{"formula": "Ca2CdZnS4", "sg": "Pmm2, no. 25", "xc": "WC", "remark": "doubtful: it includes the strain energy of another functional's geometry", "formation energy [eV atom⁻¹]": -1.3}
{"formula": "Zr2Fe", "sg": "I4/mmm", "xc": "PBEsol", "formation energy [eV atom⁻¹]": -0.1}
{"formula": "IrCo4Ni", "sg": "C2, no. 5", "xc": "PET-OMat-S (machine-learned potential)", "formation energy [eV atom⁻¹]": 0.0}
{"formula": "NbPtGe", "sg": "Pnma, no. 62", "xc": "PET-OMat-S (machine-learned potential)", "formation energy [eV atom⁻¹]": -0.5}
{"formula": "TaNbS", "sg": "P21/m, no. 11", "case": "2/2 SL", "xc": "r2SCAN+D3(BJ)", "formation energy [eV atom⁻¹]": -0.8}
{"formula": "IrGe", "sg": "Pnma, no. 62", "xc": "r2SCAN+SOC", "remark": "doubtful: it includes the strain energy of another functional's geometry", "formation energy [eV atom⁻¹]": -0.3, "observed": "formation enthalpy = -66.2 kJ/mol (by direct synthesis calorimetry)"}
{"formula": "ScGaNb2O8", "sg": "P2, no. 3", "case": "1/1 SL", "xc": "LAK", "remark": "doubtful: it includes the strain energy of another functional's geometry", "formation energy [eV atom⁻¹]": -3.1}
{"formula": "TaNbWAl", "sg": "P4/mmm, no. 123", "case": "2/2 SL", "xc": "r2SCAN", "formation energy [eV atom⁻¹]": -0.2}
{"formula": "CaC2-type BaO2", "xc": "RPA@r2SCAN", "formation energy [eV atom⁻¹]": -2.2, "observed": "formation enthalpy = -634.2 kJ/mol (298 K, Kubaschewski thermochemical tables)"}
{"formula": "VCoGe2", "sg": "P4/nmm", "xc": "PET-OMat-S (machine-learned potential)", "formation energy [eV atom⁻¹]": -0.2}
{"formula": "Sc2ZnSe", "sg": "Cmcm, no. 63", "xc": "r2SCAN", "formation energy [eV atom⁻¹]": -1.1}
{"formula": "V2RuPt", "sg": "Pmmm, no. 47", "case": "3/3 SL", "xc": "SCAN+rVV10", "remark": "doubtful: it includes the strain energy of another functional's geometry", "formation energy [eV atom⁻¹]": -0.5}